Computed values

Compound  Symmetry  Method  Result  experimental value
O6SiZr2  C2/c, #15  PBE  formation energy -3.18 eV per atom  -
ZrO2  I4/mmm  r2SCAN  volume 22.2 Å³ per atom  ZrO2 (P21/c): volume 11.88 Å³/atom (diffraction)